First-principles data

We ran GW (G₀W₀@PBE) on hexagonal C2HfSi in P6_3mc, hexagonal (at the lattice parameters of TiSiC2) and found that its calculated smallest direct gap is 1.287 eV.

When monoclinic ordered In2S1.5Se1.5 in P2/m, monoclinic ((001) biaxial strain, ε = -1.5%) is calculated with PBE+D3(BJ) (remark: doubtful: the gap is so narrow that the bands may be crossed or inverted), the calculated smallest direct gap is 0.296 eV.

When monoclinic ordered Ge0.5Si0.5O2 in P2_1/c, monoclinic (uniaxial [100] strain of +1%) is calculated with GW (G₀W₀@PBE), the calculated smallest direct gap is 5.136 eV.

We ran PBEsol on a 2D sheet of ordered GeS0.5Se0.5 and found that its calculated smallest direct gap is 1.425 eV.

When ZrCl4 in P2/c (-1.2% uniaxial strain along [100]) is calculated with HSE06@PBE, the calculated smallest direct gap is 5.223 eV.

When cubic CdGa4O8Zn in F-43m, cubic ([110] axis strained by +2.4%, remaining dimensions unchanged) is calculated with PBEsol, the calculated smallest direct gap is 1.811 eV.

We ran HSE06+SOC on MgZnSe2 in P3m1 (+1% uniaxial strain along [1-100]) and found that its calculated smallest direct gap is 2.461 eV.

We ran HSE06 on KTlCl2 in P-3m1 and found that its calculated smallest direct gap is 4.514 eV.

We ran PBEsol+U on rhombohedral Li2O6TiW in R3, rhombohedral (at the lattice parameters of Li2HfWO6) and found that its calculated smallest direct gap is 3.041 eV.

We ran HSE06@PBE on orthorhombic O3PbZr in Amm2, orthorhombic ((100) biaxial strain, ε = +1.5%) and found that its calculated smallest direct gap is 4.032 eV.

When CdSSe4 in Pmn21 (+1.6% uniaxial strain along [100], other dimensions held) is calculated with HSE06@PBE, the calculated smallest direct gap is 1.326 eV.

When monoclinic NbO4Y in P2/c, monoclinic is calculated with GW (G₀W₀@PBE), the calculated smallest direct gap is 5.440 eV. Measurements on NbO4Y (monoclinic fergusonite, C2/c) find a band gap of 4.55 eV (powder, UV-vis diffuse reflectance).

We ran HSE06@PBE on monoclinic GeO8Si2Zr in C2/m, monoclinic and found that its calculated smallest direct gap is 5.151 eV.

When MgHgI4 in P-4m2 is calculated with HSE06@PBE, the calculated smallest direct gap is 2.693 eV.

When tetragonal ordered AuCl0.8Br0.2 in I4/mmm, tetragonal is calculated with PBEsol0, the calculated smallest direct gap is 2.835 eV.

We ran GW (G₀W₀@PBE) on trigonal AlBNP in P3m1, trigonal and found that its calculated smallest direct gap is 2.339 eV.

We ran HSE06@PBE on monoclinic ordered Sn0.5Ge0.5Te in Cm, monoclinic ((100) biaxial strain, ε = -1.5%) (remark: doubtful: the step to a band edge, which was taken from another method's bands, may not hold here) and found that its calculated smallest direct gap is 0.372 eV.

When monoclinic Hf2N4Si in Cc, monoclinic is calculated with HSE06@PBE, the calculated smallest direct gap is 3.649 eV.

When rutile F2Fe (applied [110]–[001] shear of +2.25%) is calculated with HSE06, the calculated smallest direct gap is 3.768 eV and the largest spin moment on one atom is 3.451 μB. In the lab, unstrained F2Fe (P42/mnm) shows an ordered moment of 4 μB (for Fe, 23 K).

When Ge8SSe4Te3 in Pm (+4.5% uniaxial strain along [010], other dimensions held) is calculated with r2SCAN, the calculated smallest direct gap is 0.766 eV.

We ran PBE on rhombohedral Al3As2Ga2P3 in R3m, rhombohedral ((0001) biaxial strain, ε = +1.5%) and found that its calculated smallest direct gap is 1.046 eV.

When BiSbS3 in P21/m is calculated with HSE06@PBE, the calculated smallest direct gap is 0.940 eV.

We ran LDA+U on orthorhombic Al4O5 in Cmcm, orthorhombic and found that its calculated smallest direct gap is 1.092 eV.

We ran PBE0@PBE on cubic Cl6Cs4Zn in Im-3m, cubic (external pressure of 3 GPa) and found that its calculated smallest direct gap is 6.231 eV.

When rutile F2Mg (-3.6% biaxial (001) strain at constant perpendicular cell length) is calculated with GW (G₀W₀@LDA), the calculated smallest direct gap is 12.29 eV. When unstrained F2Mg (P42/mnm) is measured, the optical gap is 11.8 eV (single crystal).

We ran B3LYP on Cu2InGaO4 in P2/m (-3% uniaxial strain along [100]) and found that its calculated smallest direct gap is 2.628 eV.

We ran GW (G₀W₀@PBEsol) on cubic BaO3Zr in Pm-3m, cubic (-2.25% biaxial (001) strain at constant perpendicular cell length) and found that its calculated smallest direct gap is 4.949 eV. Measurements on unstrained BaO3Zr (cubic perovskite, Pm-3m) find a smallest direct gap of 4.86 eV (UV-visible transmittance).

When rhombohedral ordered Cd0.5Zn0.5S in R3m, rhombohedral is calculated with PBE0@PBE, the calculated smallest direct gap is 3.091 eV.

We ran r2SCAN on trigonal CdPbS2 in P3m1, trigonal (external pressure of 2 GPa) and found that its calculated smallest direct gap is 2.102 eV.

We ran WC on LaYO3 in P3m1 and found that its calculated smallest direct gap is 4.341 eV.

We ran PBE on BaPbHf2O6 in P4/mmm (-4.5% biaxial strain in the (001) plane) and found that its calculated smallest direct gap is 3.422 eV.

When trigonal La2Lu2O9Y2 in P3m1, trigonal (uniaxial [0001] strain of +2.4%) is calculated with r2SCAN, the calculated smallest direct gap is 4.199 eV.